BN [Fmm2], +2% uniaxial strain along [010], other dimensions held
functional: vdW-DF-cx
remark: without LO-TO splitting
ω_max(Γ): 1388 cm-1
lab value: unstrained BN (hexagonal, P63/mmc): highest zone-centre phonon = 1370 cm⁻¹ (Lorentz oscillator parameters from literature infrared data)

HgCd2MgSe4 [No. 25], -1.5% uniaxial strain along [010]
functional: GLLB-SC
hole effective mass mh* harmonically averaged over directions: 0.631 mₑ

Pb5HfV4O15 [Pmm2]
functional: PBE+U
unit cell dimension a: 3.891 Å
unit-cell parameter b: 19.28 Å
c lattice constant: 4.865 Å

CsCl-type RuAl
functional: LDA
near-Fermi-level density of states (DOS, window half-width ≈ 0.2 eV): 0.819 states/eV per atom
average band velocity magnitude at EF: 5.426 10⁵ m/s

CoCaF4 [No. 65]
functional: PBEsol
ρ: 3.592 g cm⁻³
mean nearest-neighbour (NN) spacing: 2.060 Å
unit cell dimension a: 6.867 Å
unit-cell parameter b: 6.989 Å
c lattice constant: 3.371 Å
average Ca-site bond length (6 nearest neighbors): 2.232 Å

Pt3CoGeSi3 [No. 6], -0.75% uniaxial strain along [100]
functional: PBE
longest Ge bond length in the first coordination shell: 2.683 Å
mean transverse normal strain: 0.270 %

Ga2TeSe [No. 160], -1.5% biaxial strain in the (0001) plane
functional: PBE+D3(BJ)
unit cell dimension a: 3.880 Å
c lattice constant: 24.56 Å
ρ: 5.384 g cm⁻³
mean nearest-neighbour (NN) spacing: 2.507 Å
shortest Se–X distance (X in the first shell): 2.515 Å
longest Se bond length in the first coordination shell: 2.515 Å

AlInCu2Se4 [No. 164]
functional: PBEsol
remark: without LO-TO splitting
ω_max(Γ): 351 cm-1